Simulation summary

[LDA] AuCs5O2Se (P4/mmm, #123): volume = 34 Å³ per atom
[r2SCAN] Ta2La4O11 (P-1, #2): energy of formation = -3.6 eV per atom
[SevenNet-l3i5 (machine-learned potential)] Cu7Ni5 (Cmmm, #65): energy of formation = 0.0 eV per atom
[HSE06] Mg3Hg2SSe4 (R3m, #160), +0.8% uniaxial strain along [0001]: theoretical smallest direct gap = 1.047 eV, energy relative to the unstrained cell = 0.153 meV/atom, uniaxial stress, positive in tension = 0.526 GPa
[HSE06] In2CS (P-4m2) (remark: doubtful): mean electron mass = 0.10 electron masses
[HSE06] CdTa3N (Cmcm, #63) (remark: doubtful: it includes the strain energy of another functional's geometry): energy of formation = -0.4 eV per atom
[LDA] Sr2TeI2 (P-3m1, #164): hole mass (harmonic mean over directions) = 0.623 m_e, median energy of the optical transitions = 5.652 eV
[PBEsol] In5Cu (P4/mmm, #123), -3% biaxial strain in the (100) plane: volume = 22 Å³ per atom
[HSE06] AlGaMn4N2 (P-6m2, #187), on the lattice of Ti4GaAlN2: theoretical band gap = 0.0 eV
[PET-OMAD-S (machine-learned potential)] In4Ga8AsPSb10 (Cm, #8): shear modulus (Hill average) = 23.13 GPa, Young's modulus (Hill average) = 59.55 GPa, Poisson's ratio (Hill average) = 0.287, Vickers hardness (empirical estimate) = 3.493 GPa, longitudinal speed of sound in a polycrystal = 3.742 km/s, transverse speed of sound in a polycrystal = 2.044 km/s
[rVV10] Ge2C3 (Imma): energy of formation = 0.6 eV per atom
[LAK] Sn5SSe3Te (I4mm, #107) (remark: doubtful: the gap is so narrow that the bands may be inverted): hole mass (harmonic mean over directions) = 0.140 m_e
[HSE06] tetragonal zircon VBiO4, +1.5% uniaxial strain along [001]: lattice constant a = 7.272 Å, lattice constant c = 6.516 Å, density = 6.245 g/cm³, mean distance to the nearest neighbour = 1.820 Å, shortest distance from V to its first shell of neighbours = 1.707 Å, longest distance from V to its first shell of neighbours = 1.707 Å [lab value: unstrained VBiO4 (I41/amd): a = 7.307, c = 6.466 Å; unstrained VBiO4 (dreyerite, I41/amd): density = 6.25 g/cm³ (X-ray)]
[HSE06] In3Fe2 (P-3m1, #164), -1% biaxial strain in the (0001) plane: net moment = 1.0 μB per atom
[HSE06] MgCa (Pm-3m): theoretical band gap = 0.0 eV
[PBEsol] HfTa2Fe3 (P4/mmm): density of states within about 0.2 eV of the Fermi level = 0.746 states/eV per atom, spin polarisation near the Fermi level = 67.37 %, shear modulus (Hill average) = 75.22 GPa, Young's modulus (Hill average) = 202.2 GPa, elastic constant C11 = 337.2 GPa, elastic constant C12 = 162.8 GPa
[PBEsol] Bi4Ir4TeS3 (R3, #146): energy of formation = -0.2 eV per atom
[optB88-vdW] TaZrSTe3 (P3m1, #156): density of states within about 0.2 eV of the Fermi level = 0.691 states/eV per atom
[r²SCAN+D3(BJ)] Hf2Se3 (C2/m, #12): energy of formation = -1.5 eV per atom
[r2SCAN] IrBa2O4 (I4/mmm, #139): volume = 15 Å³ per atom
[HSE06] VPtSe4 (C2/m): theoretical band gap = 0.0 eV
[rev-vdW-DF2+SOC] Mn4CoPtNi4 (P4/m) (remark: not the ground state): density of states within about 0.2 eV of the Fermi level = 1.036 states/eV per atom, largest spin moment on one atom = 2.959 μB, largest orbital moment on one atom, in size = 0.035 μB
[r2SCAN] Sc3LaO6 (R-3, #148): energy of formation = -3.7 eV per atom
[LDA] Ga4Y (P2_1/m, #11) (remark: doubtful: it includes the strain energy of another functional's geometry): energy of formation = -0.5 eV per atom